Simulation summary

According to GGA-PBEsol, diamond cubic Si [#227] (external pressure of 4.5 GPa) has an a of 5.357 angstrom, a crystal density of 2.427 g/cm3, a mean nearest-neighbour distance of 2.319 angstrom, a shortest Si–neighbor distance in the first coordination shell of 2.319 angstrom, a distance from Si to its farthest first-shell neighbor of 2.319 angstrom and a relative volume variation of -4.277 %. When Si (Fd-3m) at ambient pressure is measured, a = 5.43 Å (298 K). When Si (diamond cubic, Fd-3m) at ambient pressure is measured, the density is 2329 kg/m³ (298 K).

At the GGA-PBEsol level, rock-salt YS [Fm-3m] shows an a of 5.458 angstrom, a crystal density of 4.942 g/cm3, a mean nearest-neighbour distance of 2.729 angstrom and an average distance from Y to its 6 nearest neighbors of 2.729 angstrom. Experiment gives it a = 5.496 Å (cubic) and a density of 4.95 g/cm³.

At the GGA-PBEsol level, C [#227] (external pressure of 4 GPa) shows an a of 3.546 angstrom, a crystal density of 3.577 g/cm3, a mean nearest-neighbour distance of 1.536 angstrom, a shortest C–neighbor distance in the first coordination shell of 1.536 angstrom, a distance from C to its farthest first-shell neighbor of 1.536 angstrom and a relative volume variation of -0.869 %. Experimentally, C (diamond, Fd-3m) at ambient pressure has a = 3.567 Å and a density of 3.5 g/cm³ (300 K).

At the GGA-PBEsol level, NaAlSi [#129] (+1% isotropic strain within the (001) plane) shows an a of 4.147 angstrom, a lattice parameter c of 7.259 angstrom, a crystal density of 2.076 g/cm3, a mean nearest-neighbour distance of 2.749 angstrom, a shortest Na–neighbor distance in the first coordination shell of 3.108 angstrom and a distance from Na to its farthest first-shell neighbor of 3.544 angstrom. In experiments on unstrained NaAlSi (tetragonal anti-PbFCl type, P4/nmm), a = 4.125, c = 7.368 Å (single crystal, single-crystal X-ray diffraction).